Simulation summary

rhombohedral InAlB2P4 (R3m, No. 160), neutral aluminum vacancy defect (Vac_Al), 32-atom cell
functional: LDA
DOS within ~0.4 eV of EF: 0.204 states/eV per atom

L12 Ni3Pt (Pm-3m, No. 221), (1 1 1) surface plane, 4.2 Å film
functional: revPBE
net magnetization: 0.66 μ_B/atom

trigonal Ga2AlP3 (P3m1, No. 156), (11-20) surface plane, 5.8 Å film
functional: HSE06@PBE
calculated min. direct gap: 1.405 eV

rock salt barium sulfide (Fm-3m, No. 225), (0 0 1) surface plane, 19.3 Å film
functional: PBE+D3(BJ)
E_vac − E_VBM: 4.18 eV
lab value: BaS (cubic, Fm-3m): ionisation energy = 4.9 eV (298 K, photoelectric threshold)

hexagonal lanthanum oxysulfide, (11-20) surface plane, 6.0 Å film
functional: HSE06@PBE
calculated bandgap: 3.38 eV

monoclinic CaCd2C3N6 (C2/m, No. 12), (0 1 0) surface plane, 16.0 Å film
functional: PBE0@PBE
calculated min. direct gap: 4.482 eV

monoclinic SnGeS2Se2 (Pm, No. 6), two-dimensional (2D) nanosheet, 2 layers
functional: r2SCAN
remark: doubtful
E_vac − E_VBM: 6.42 eV

tetragonal MgPbO2 (P4mm, No. 99), two-dimensional (2D) nanosheet, 1 layer
functional: r²SCAN+rVV10
remark: doubtful
E_vac − E_VBM: 4.91 eV

tetragonal Zr4CuHg (P4/mmm, No. 123)
functional: PBE
cell parameter a: 3.205 Å
lattice constant c: 12.25 Å

MgZn3O4 (Pm)
functional: HSE06@PBE
calculated bandgap: 3.12 eV
lab value: Mg0.25Zn0.75O (alloy, wurtzite, P63mc): band gap = 3.8 eV (film, 300 K, optical absorption)

trigonal Ba2PbTi3O9 (P3m1, No. 156)
functional: TASK
remark: doubtful
directionally averaged hole effective mass (harmonic mean): 1.650 m0

CsCl-type LiHg (Pm-3m), (110) surface, 9.2 Å film
functional: PBEsol
electron work function: 3.61 eV

ZrTiO4 (P21/m), (010) surface, 5.8 Å film
functional: PBEsol
γ_surf: 0.41 J m⁻²

orthorhombic ZrTa3Si2 (Pmc21, No. 26), neutral zirconium-on-tantalum antisite defect (Zr_Ta) (next to 4 Si, 7 Ta and 4 Zr), 24-atom cell, from the pure elements
functional: PBE
energy of formation: -0.30 eV

tetragonal SnSi11 (P-4m2, No. 115), neutral silicon vacancy defect (Vac_Si) (site 5 of 6), 24-atom cell, Sn-rich
functional: PW91
remark: doubtful: it includes the strain energy of another functional's geometry
energy of formation: 2.92 eV

L10 PtPd, neutral palladium-on-platinum antisite defect (Pd_Pt), under -0.5% of biaxial strain in the (001) plane, 32-atom cell, Pd-rich
functional: LDA
remark: doubtful: it includes the strain energy of another functional's geometry
energy of formation: 0.01 eV

B2 NiMn, (1 1 0) surface plane, 4.1 Å film
functional: r2SCAN
electron work function: 4.33 eV

La3Pd3As4 (I-43d)
functional: optB88-vdW
DOS within ~0.4 eV of EF: 0.768 states/eV per atom

cubic calcium fluoride (Fm-3m, No. 225), (3 1 1) surface plane, 9.7 Å film
functional: LDA
E_vac − E_VBM: 7.73 eV
lab value: CaF2 (Fm-3m): ionisation energy = 11.96 eV (printed as work function, Fermi energy plus half the gap)

trigonal SnSi5C6 (P3m1, No. 156)
functional: PBE
calculated widest band gap in the vicinity of the Fermi level: 0.759 eV
calculated energy gap between occupied and unoccupied states: 0.759 eV

K2NiF4-type barium orthoplumbate, (0 0 1) surface plane, 20.1 Å film
functional: SevenNet-l3i5+D3(BJ) (machine-learned potential)
γ_surf: 0.71 J m⁻²

monoclinic LiAg2Br3 (P2/m, No. 10), cadmium at the silver position (Cd_Ag) (site 2 of 3), 1 in 8
functional: PBEsol
calculated widest band gap in the vicinity of the Fermi level: 0.340 eV
calculated energy gap between occupied and unoccupied states: 0.000 eV

rhombohedral ZnAl (R-3m, No. 166)
functional: PBE+D3
remark: doubtful: it includes the strain energy of another functional's geometry
heat of formation: -0.02 eV/atom

pyrite-type platinum diantimonide (Pa-3, No. 205), lead at the antimony position (Pb_Sb), 12.5% Pb
functional: PBEsol
DOS within ~0.4 eV of EF: 0.365 states/eV per atom